Simulation summary

Q: What does Stillinger-Weber (force field) give for Hg₂Zn₂S₃Te [R3m, rhombohedral]?
A: The volume is 24.0 Å³/atom.

Task: estimate the DFT-r2SCAN result for Ga₆Al₂P₅Sb₃ [R3m, rhombohedral] ((112̄0) in-plane biaxial strain of -0.8%).
Answer: volume 23.2 Å³/atom

Q: What does rVV10 give for C₁₂H₁₂S₄ [P2₁/c, monoclinic]?
A: The lowest optical phonon at the zone centre (negative if imaginary) is 17.50 cm⁻¹.

Task: estimate the DFT-PBEsol result for Fe₂NiPd [P4/mmm, tetragonal].
Answer: elastic constant C13 151.4 GPa, elastic constant C33 318.3 GPa, elastic constant C44 124.1 GPa, largest spin moment on one atom 2.745 μB, Poisson's ratio (Hill average) 0.296 and longitudinal speed of sound in a polycrystal 5.883 km/s

Q: What does DFT-HSE06 give for wurtzite-kesterite Ag₂ZnSiS₄?
A: The volume is 21.1 Å³/atom.

Task: estimate the DFT-r2SCAN result for Ti₄TaCrGe₄ [P3m1, trigonal].
Answer: formation energy 0.07 eV/atom

Q: What does DFT-HSE06 give for MgMnSe₂ [P4̄m2, tetragonal] (+2% biaxial strain parallel to (001), zero out-of-plane strain)?
A: The theoretical band gap is 2.44 eV.

Task: estimate the DFT-r2SCAN result for BaEuAg₂Cu₂Ge₄ [C222, orthorhombic] (uniaxially strained by +1% along [001]).
Answer: net magnetic moment 0.68 μB/atom

Task: estimate the DFT-PBEsol result for AuBe5-type UNi₅ ((001) in-plane biaxial strain of +1%).
Answer: lowest optical phonon at the zone centre (negative if imaginary) 87.77 cm⁻¹

Q: What does LDA (VWN) give for ZrSi [Cmmm]?
A: The density of states within about 0.2 eV of the Fermi level is 0.481 states/eV per atom and the mean Fermi velocity is 4.328 10⁵ m/s.

Q: What does LAK give for RbRuS₂ [C2/c, monoclinic] (under an applied pressure of 6 GPa) (remark: doubtful: the average over energy may be far from the value at the Fermi level itself, and can even change the other way)?
A: The density of states within about 0.2 eV of the Fermi level is 0.598 states/eV per atom.

Q: What does r2SCAN+D3(BJ) give for C₄H₉NS₃ [P2₁2₁2₁, orthorhombic]?
A: The hole mass (harmonic mean over directions) is 1.688 m_e.

Task: estimate the r2SCAN+rVV10 result for Ge3Bi2Te6 [R-3m].
Answer: hole mass (harmonic mean over directions) 0.111 m_e

Q: What does DFT-PBEsol give for ZrVFe₂Ir₂Ga₂ [P4̄m2, tetragonal]?
A: The density of states within about 0.2 eV of the Fermi level is 0.417 states/eV per atom, the spin polarisation near the Fermi level is 39.60 % and the largest spin moment on one atom is 0.511 μB.

Q: What does r2SCAN+rVV10 give for Hf₂TaZrS₈ [P3m1, trigonal]?
A: The density of states within about 0.4 eV of the Fermi level is 0.235 states/eV per atom, the shear modulus (Hill average) is 27.88 GPa, the Young's modulus (Hill average) is 67.95 GPa, the elastic constant C11 is 151.7 GPa, the elastic constant C12 is 32.14 GPa and the elastic constant C13 is 8.86 GPa.

Q: What does DFT-r2SCAN give for Zr₂Pt₂Se₅Te₃ [Pm, monoclinic]?
A: The density of states within about 0.4 eV of the Fermi level is 0.218 states/eV per atom.

Q: What does vdW-DF-cx give for Ba₂Ag₃Se₂Te₂ [I4/mmm, tetragonal]?
A: The density of states within about 0.2 eV of the Fermi level is 0.153 states/eV per atom.

Q: What does r2SCAN+D3(BJ) give for WV₂S₄Se₂ [P3m1, trigonal]?
A: The theoretical band gap is 0.00 eV.

Q: What does GW (G₀W₀@PBE) give for RbTe [Pbam, orthorhombic]?
A: The theoretical band gap is 2.15 eV.

Task: estimate the DFT-HSE06 result for Ti8NiCd3 [P4/mmm] (remark: doubtful: it includes the strain energy of another functional's geometry).
Answer: formation energy -0.13 eV/atom

Q: What does DFT-PBEsol give for CdGeO₃ [R3̄c, rhombohedral] (under an applied pressure of 5 GPa)?
A: The volume is 10.2 Å³/atom.
As measured, CdGeO3 (C2/c) at ambient pressure has a volume of 12.98 Å³/atom (diffraction).

Q: What does PBEsol+DMFT give for Ti3Co5Al2 [P4/mmm] (-1.2% biaxial strain in the (001) plane)?
A: The largest lasting moment of a d shell in the paramagnet is 0.523 μB, the largest instantaneous moment of a d shell is 1.607 μB and the mass enhancement of the quasiparticles is 1.599.

Q: What does SevenNet-0 (machine-learned potential) give for CaH2 [Fm-3m] (started as fluorite)?
A: The energy relative to the rutile structure is -133.3 meV/atom.

Task: estimate the r2SCAN+D3(BJ) result for Sb₂Se₂Te [R3̄m, rhombohedral] (uniaxially strained by -2% along [0001]).
Answer: volume 28.4 Å³/atom
Experiment gives unstrained Sb2Se2Te (R3m) a volume of 28.79 Å³/atom (diffraction).